First-principles data

Boltzmann equation in the hybrid HSE06 run on NaCaTmS3 (Imm2), temperature: 300 finished: orientationally averaged κph at T = 300 K from the BTE with HSE06 force constants = 5.26 W/(m K), lowest principal lattice thermal conductivity (LTC) at 300 K from an HSE06 phonon BTE calculation = 3.21 W/(m K), anisotropy factor κ_lat(max)/κ_lat(min) at T = 300 K from the BTE with the HSE06 hybrid functional = 2.18, phonon ⟨Γ/ω⟩ at 300 K (HSE06, BTE) = 2.01 %, relative weight of the Wigner coherence term in κ_lat at 300 K (BTE with the HSE06 hybrid functional) = 3.14 %
r2SCAN run on Cu2InBSe4 (I-4) finished: total magnetic moment per atom = 0.00 μ_B/atom
r2SCAN run on Pb7Mn2Si6O21 (R3c) finished: density = 6.59 g/cm3, ΔE vs. competing phases = 12 meV/atom, cohesive energy = 5.42 eV per atom
anisotropic Eliashberg theory in r2SCAN run on CaTi2NbIn2 (P4/mmm), spin-orbit: if heavy finished: anisotropic Migdal–Eliashberg critical temperature Tc (r²SCAN, SOC-corrected where applicable) = 1.8 K
HSE06 run on TiO2(H) finished: calculated E_gap = 4.21 eV [expt.: TiO2 (anatase, I41/amd): band gap = 3.2 eV]
r2SCAN run on CsAu2Cd2 (I4/mmm) finished: bandwidth of hyperbolic dispersion = 0.00 eV, chroma = 5, L* colour parameter = 80, a* value = -5, b* color value (+ yellow, − blue) = 0.0, lowest plasma energy ħω_p over all polarisations = 4.56 eV
r2SCAN with independent particles and HSE06's gap, where absorption reaches 1 per μm run on Ca2AgCuO4 (Cmce) (remark: by direct transitions alone, 0.10 eV above the indirect gap) finished: E(α = 1 μm⁻¹) = 1.01 eV
r2SCAN+rVV10 run on Ba7LaSi16 (P-3m1) finished: bandwidth of hyperbolic dispersion = 0.00 eV, chroma = 2, L* colour parameter = 71, a* value = 0.00, b* color value (+ yellow, − blue) = 2, lowest plasma energy ħω_p over all polarisations = 2.57 eV
HSE06+D3 run on Na2BaBi2 (R-3m) finished: density = 6.21 g/cm3, ΔE vs. competing phases = 59 meV/atom
r2SCAN run on rocksalt GeSe (Fm-3m) finished: total magnetic moment per atom = 0.00 μ_B/atom
r2SCAN, from the Fermi surface run on HfZr (P-6m2) finished: directionally averaged Drude plasma energy = 3.93 eV
r2SCAN run on LuGa(BO3)2 (10-14) (R-3) finished: γ_surf = 0.91 J/m2
HSE06 run on MgHf2N2S2 (R-3m) finished: HSE06 IIR of the most intense line = 4025 km/mol per formula unit, total IR intensity per unit volume (HSE06) = 71.48 km/mol per Å³, frequency ω of the mode with the highest IR intensity at the HSE06 level = 530 cm^-1
Boltzmann equation in r2SCAN run on Sr2MgNiMn4O12 (C2/m), temperature: 300 (remark: without scattering by spins) finished: average lattice thermal conductivity at 300 K from the Boltzmann transport equation with r2SCAN = 13.24 W/(m K), lowest directional κL at 300 K (r2SCAN) = 5.62 W/(m K), κL,max/κL,min (r2SCAN, 300 K) = 3.1
rev-vdW-DF2 run on ZnIn2SnAs4 (I-4) finished: formation energy from the elements = -0.19 eV per atom
r2SCAN run on Fe4Al3 (I4/mmm) finished: total magnetic moment per atom = 0.00 μ_B/atom
r2SCAN+rVV10 run on CdSb2 (100) (P2_1/c) finished: γ_surf = 0.34 J/m2
r2SCAN run on LiBeAs (P4/nmm) finished: volume = 14.4 Å³/atom [expt.: volume = 14.57 Å³/atom (diffraction)]
r2SCAN run on Tc3N (P-6m2), spin-orbit: if heavy finished: logarithmically averaged phonon energy ħω_log = 28.3 meV, r2SCAN London penetration depth λL in the clean limit, including any SOC correction = 42 nm, clean-limit coherence length (r2SCAN, with any SOC correction) = 197 nm, relative spread of the superconducting gap over the Fermi surface (r2SCAN, with any SOC correction) = 52 %, λ × mean-squared phonon energy from r2SCAN (SOC correction included, if any) = 629 meV²
AMSET without the carriers' screening of phonons (r2SCAN's bands fitted to HSE06's, with spin-orbit coupling) run on CuAs2 (Pca21), temperature: 600, bands: hse06, carriers: electrons, doping: 19 finished: relative contribution of polar optical phonons to electron scattering in the pure crystal at 600 K = 66 %, Fröhlich scattering rate for electrons in the pristine material at 600 K = 5.2 per ps, electron conductivity σn at 600 K (10¹⁹ electrons/cm³, AMSET) = 308 S/cm, n-type Seebeck coefficient S (10¹⁹ cm⁻³, 600 K, AMSET) = -346 uV/K
HSE06 run on LaAgTi2O6 (R32) finished: calculated minimum direct band gap = 3.03 eV
r2SCAN run on Ba3Ru2O10 (Cm) (remark: the magnetic order is undecided) finished: total magnetic moment per atom = 0.09 μ_B/atom
r2SCAN run on Ag2AuCrS4 (Pbam) finished: density = 6.19 g/cm3, ΔE vs. competing phases = 25 meV/atom, cohesive energy = 3.47 eV per atom
r2SCAN run on Zr3Se4 (Cmmm) finished: shear modulus G = 42 GPa, modulus of elasticity in tension = 108 GPa